First-principles data

crystal & space group & system & functional & remark & atomic volume [A^3/atom] & measured \\
\hline
ordered ScTe₀.₅S₀.₅ & P6₃/mmc, hexagonal & under biaxial strain of -2.4% in the (0001) plane & DFT (r2SCAN) & - & 20.4 & - \\
ScBiO₃ & Cc, monoclinic & under biaxial strain of -1.5% in the (001) plane & DFT-PBEsol & - & 13.2 & unstrained ScBiO3 (C2): volume = 13.73 Å³/atom (diffraction) \\
TaB₄ & P6₃/mmc, hexagonal & - & SCAN & - & 8.6 & - \\
NbMoVCrC2 & P4mm & - & DFT (r2SCAN) & - & 11.5 & - \\
Pb2ZnSeTe2 & I-4m2 & - & PET-MAD-S 1.6 (machine-learned potential) & - & 37.8 & - \\
Ca₂AsI & R3m, rhombohedral & - & MACE-MPA-0 (machine-learned potential) & - & 32.3 & Ca2AsI (R-3m): volume = 31.10 Å³/atom (diffraction) \\
LiYS₂ & I4₁/amd, tetragonal & - & WC & - & 19.9 & - \\
NbTiGeSi₃ & C2, monoclinic & - & PET-OMat-S (machine-learned potential) & - & 15.0 & - \\
Cd₂Be₂S₃Se & R3m, rhombohedral & uniaxial [11̄00] strain of -0.5% & r²SCAN+rVV10 & - & 20.1 & - \\
CoCuW₂P₄ & P3̄m1, trigonal & - & rev-vdW-DF2 & - & 13.8 & - \\
Ge4SF6 & R3 & at 3 GPa & SevenNet-l3i5+D3(BJ) (machine-learned potential) & doubtful: it relaxed to a cell whose proportions differ from the given one's by over 8% & 15.7 & - \\
Nb₂CuRh & C2/m, monoclinic & - & hybrid DFT (HSE06) & - & 15.1 & - \\
ordered Hf₀.₅Ti₀.₅Ag & P4mm, tetragonal & - & DFT (LDA) & - & 17.1 & - \\
Zn2Si & Fm-3m & - & HSE12s & - & 17.4 & - \\
Zn₂SnPbSb₄ & I4̄, tetragonal & at p = 6 GPa & PET-OMat-S (machine-learned potential) & - & 29.8 & - \\
VMo₅Ge₂ & P4̄m2, tetragonal & - & r²SCAN+SOC & - & 14.7 & - \\